First-principles data

## BaCr2As2 in I4/mmm
DFT (PBE) results
mean density of states in a window of roughly ±0.4 eV centred on E_F: 0.652 states/eV per atom
maximum site-projected spin moment: 2.524 Bohr magnetons
lab value: ordered moment = 1.88 μB (ThCr2Si2 type tetragonal, for Cr, 2 K, powder neutron diffraction)

## AlGa3As3Sb in Pmm2
DFT (r2SCAN) results
volume: 24 Å^3/atom

## MnFeNi (100) in I4mm, 3.6 Å thick film
DFT (PBEsol) results
calculated band-gap energy: 0.0 eV

## tantalum disilicide in I4/mmm
DFT (PBEsol) results
unit-cell parameter a: 3.256 angstrom
unit-cell edge length c: 8.150 angstrom
density: 9.117 g/cc
mean nearest-neighbor separation: 2.666 angstrom
min. internuclear distance: 2.659 angstrom
lab value: TaSi2 (P6222): density = 9.08 g/cm³

## W2MoN3 in P3m1, Vac_Mo (q = 0) defect (site 2 of 2), supercell of 48 atoms
DFT (PBE) results
mean radial displacement of the defect's first coordination shell (positive outward): 0.037 angstrom
largest host-atom relaxation distance: 0.185 angstrom

## In7As6Sb in I-4m2
DFT (PBEsol) results
heat of formation: -0.2 eV per atom

## Al5GaP2As3Sb in Cm
DFT (r2SCAN) results
heat of formation: -0.5 eV per atom

## ordered Sn0.5Si0.5O2 (010) in Cmmm, 12.7 Å thick film
PBE0@PBE results
calculated min. direct gap: 4.367 eV

## Sn2PbGeSi8 in Cm
MACE-MPA-0 (machine-learned potential) results
volume: 24 Å^3/atom

## ordered Ga0.5Al0.5N (11-20) in P3m1, 9.5 Å thick film
DFT (PBE) results
mean nearest-neighbor separation: 1.875 angstrom
slab thickness between the outermost nuclei: 8.056 angstrom
min. internuclear distance: 1.803 angstrom

## indium disilicate (110) in C2/m, 5.1 Å thick film
MACE-MPA-0 (machine-learned potential) results
E_surf: 0.9 J/m2

## TiSnS4 in P-3m1, Br substituting for S (next to 3 Ti), under -1.2% of biaxial strain in the (0001) plane, 1 in 16
DFT (PBE) results
remark: doubtful: it includes the strain energy of another functional's geometry
ΔE_sub: -0.4 eV